Simulation summary

At the B3LYP level, Pb2Ge2SeTe3 [#166] shows a calculated E_gap of 1.05 eV.
As measured, LaO (NaCl type, Fm-3m) has a band gap of 0 eV (metallic, no gap). At the HSE06 level, LaO [#217] shows a calculated E_gap of 0.00 eV.
At the LDA level, Al3CoCr2 [#123] (remark: not the ground state) shows a calculated E_gap of 0.00 eV.
According to r2SCAN, SrYAuSe3 [Cmcm] has a calculated E_gap of 1.58 eV.
At the PBEsol level, Hf3Ca2O8 [#12] shows a calculated E_gap of 4.09 eV.
At the HSE06 level, GaInCu2Se4 [#121] shows a calculated E_gap of 0.85 eV.
At the optB88-vdW level, NbTa5Si4 [#83] shows a calculated E_gap of 0.00 eV.
At the r2SCAN level, Bi4Sr3BaCs4 [#121] (biaxial ε_∥ = -0.8%, (001) plane) shows a calculated E_gap of 1.14 eV.
At the r2SCAN+rVV10 level, MoVS4 [#38] shows a calculated E_gap of 0.00 eV.
Experimentally, AuTa3 (A15, Pm-3n) has a band gap of 0 eV (a metal, no gap). At the MS-PBEl level, AuTa3 [#123] shows a calculated E_gap of 0.00 eV.
Experimentally, TaO2 (P42/mnm) has a band gap of 0.3 eV (film, spectroscopic ellipsometry). At the WC level, rutile TaO2 [#136] shows a calculated E_gap of 0.00 eV.
According to HSE06, BiCa2K2As [#99] has a calculated E_gap of 1.67 eV.
At the mBJ level, K4CsH5 [#12] (biaxial ε_∥ = -1%, (001) plane) shows a calculated E_gap of 5.30 eV.
As measured, CuSbS2 (Pnma) has a band gap of 1.5 eV (direct, p-type). At the N12-SX level, chalcostibite CuSbS2 (biaxial ε_∥ = +2.4%, (100) plane) shows a calculated E_gap of 1.37 eV.
At the HSE06 level, ZnPtBa [#187] shows a calculated E_gap of 0.00 eV.
At the HSE06 level, CsZn4P3 [R-3m] shows a calculated E_gap of 0.96 eV.